crystal, space group, case, functional, remark, result, measured
indium monobismuthide (InBi), P4/nmm, -, r2SCAN+rVV10, -, volume per atom 31 Å3/atom, volume = 29.88 Å³/atom (diffraction)
3C-SiC, F-43m, -0.5% biaxial strain in the (111) plane, RPBE, -, calculated minimum vertical band gap 4.601 eV, "unstrained SiC (3C, F-43m): smallest direct gap = 6.0 eV (298 K)"
MoSi2-type AlAu2, I4/mmm, -, GGA-PBEsol, -, ΔH_f -0.4 eV per atom, "AlAu2 (γ): formation enthalpy = -104.7 kJ/mol, or -0.3617 eV/atom"
W2ZnMgO6, R3, -, r²SCAN, -, volume per atom 11 Å3/atom, -
PdGeAs, F-43m, -, MACE-MPA-0 (machine-learned potential), -, polycrystalline P-wave velocity 3.642 km s⁻¹; S-wave velocity of the polycrystalline material 1.242 km s⁻¹; Debye temperature from elastic constants 157.9 K, -
gallium(III) phosphate (GaPO4), I-4, -, PBE+D3(BJ), -, arithmetic mean of the Voigt and Reuss shear moduli 18.59 GPa; Hill Young's modulus E_H 45.24 GPa; C11 53.38 GPa; C12 -4.61 GPa; C13 26.03 GPa, -
Ti3LiO4, Cmmm, -, GGA-PBE, -, volume per atom 9 Å3/atom, -
rocksalt zirconium(III) nitride, -, -, SevenNet-l3i5 (machine-learned potential), -, volume per atom 12 Å3/atom, volume = 11.99 Å³/atom (diffraction)
CdHg2Zn2S5, Imm2, -, LDA, doubtful: it includes the strain energy of another functional's geometry, ΔH_f -0.6 eV per atom, -
Al2In4P3Sb3, Cm, -, r²SCAN, -, orientationally averaged effective hole mass (harmonic average) 0.153 m_e, -
Ti3WC4, R-3m, (0001)-plane biaxial strain: +1%, GGA-PBEsol, -, perpendicular strain ε_⊥ along the (0001) normal -0.634 %, -
Mn4LiNaS8, F-43m, (110)-plane biaxial strain: -1%, PET-OMat-S (machine-learned potential), -, volume per atom 18 Å3/atom, -
tetragonal SrTiO3, I4/mcm, "-3.6% biaxial strain in the (001) plane, other dimensions held", rigid-ion Morse (force field), doubtful, total energy per atom referenced to zero strain 42.38 meV atom⁻¹; average of the two in-plane principal stresses (tension taken as positive) -17.30 GPa, -
Al4Co, I4/m, "ε_[001] = +0.8%, uniaxial", EAM (force field), -, total energy per atom referenced to zero strain 0.275 meV atom⁻¹; axial stress under uniaxial loading (tensile positive) 0.715 GPa, -
InLiTl2Cl6, P-3m1, -, GGA-PBE, -, orientationally averaged effective hole mass (harmonic average) 2.059 m_e, -
GaAl2In2P5, C2, -, PET-OMat-S (machine-learned potential), -, frequency of the lowest Γ-point optical mode (negative values denote imaginary frequencies) 86.49 1/cm, -
ordered Pt2Si0.5Ge2.5, Imm2, -, r²SCAN, -, density 8.943 g/cc; average nearest-neighbour interatomic distance 2.376 Å; length of lattice vector a 3.763 Å; b 4.167 Å; unit cell dimension c 27.74 Å; Pt-site bond length averaged over the 4 nearest neighbours 2.426 Å, -
MoNbTe4, Cm, -, r2SCAN+rVV10+SOC, doubtful: it includes the strain energy of another functional's geometry, ΔH_f -0.4 eV per atom, -
Al2BP3, P3m1, in the Ga2BP3 lattice, GGA-PBEsol, -, orientationally averaged effective hole mass (harmonic average) 0.343 m_e, -
BiMnLaO, P4/nmm, P = 4 GPa, CHGNet 0.3.0 (machine-learned potential), -, volume per atom 21 Å3/atom, -
α-tungsten hemicarbide, P-3m1, (0001)-plane biaxial strain: -0.8%, MACE-MPA-0 (machine-learned potential), without LO-TO splitting, top zone-centre optical mode 488 1/cm, -
Hf2SiN4, I-42d, in the Ge2SiN4 lattice, GGA-PBE, doubtful, orientationally averaged effective hole mass (harmonic average) 2.047 m_e, -
CdSn4SSe4, Imm2, -, GGA-PBEsol, -, volume per atom 26 Å3/atom, -
MnZrSiO5, P-1, -, PBE+U, -, length of lattice vector a 5.533 Å; b 5.735 Å; unit cell dimension c 7.684 Å, -
NbTiSr2O6, P4/mmm, -, LDA, doubtful: it includes the strain energy of another functional's geometry, ΔH_f -3.4 eV per atom, -
AlBAs2, I2_12_12_1, -, r²SCAN, -, volume per atom 18 Å3/atom, -
NiCoSi4, P4/mmm, P = 1.5 GPa, LDA, -, volume per atom 12 Å3/atom, -
TiZrBa2O6, Pmm2, -, rigid-ion Morse (force field), doubtful, volume per atom 14 Å3/atom, -
Zr2GeSiO8, P3, "ε_[11-20] = -0.75%, uniaxial", rigid-ion Morse (force field), -, total energy per atom referenced to zero strain 0.198 meV atom⁻¹; axial stress under uniaxial loading (tensile positive) -0.333 GPa, -
Mo5TaN6, C2/m, -, PET-MAD-S 1.6 (machine-learned potential), without LO-TO splitting, top zone-centre optical mode 539 1/cm, -
Au2HgSiS4, -, sheet, HSE06@PBE, -, CBM depth below vacuum 4.2 eV, -
dibarium silicide (Ba2Si), Fm-3m, -, r²SCAN, -, calculated minimum vertical band gap 0.183 eV, -